GdGe39SbTe8Se31 (P1) by HSE06 => calculated band gap 1.2 eV
cubic YSc$_3$Pt$_4$Sb$_4$ (P-43m, cubic) by HSE06 => calculated band gap 0.9 eV
monoclinic Rb$_3$Cr$_7$O$_{12}$ (C2/m, monoclinic) by HSE06 => calculated band gap 3.7 eV
tetragonal CaWO$_4$ (I4$_1$/a, tetragonal) by HSE06 => calculated band gap 5.8 eV
Sr2IrO4 (P-62m) by r2SCAN => calculated band gap 0.0 eV [experiment: Sr2IrO4 (layered perovskite, K2NiF4 type, I41/acd): band gap 0.7 eV (77 K, scanning tunnelling spectroscopy)]
antiperovskite Ba$_3$SnO (Pm-3m, cubic) by HSE06 => calculated band gap 0.0 eV
orthorhombic CsNbTeO$_6$ (Imma, orthorhombic) by HSE06 => calculated band gap 4.2 eV
monoclinic Na$_8$CaZnW$_2$N$_8$ (C2, monoclinic) by HSE06 => calculated band gap 2.8 eV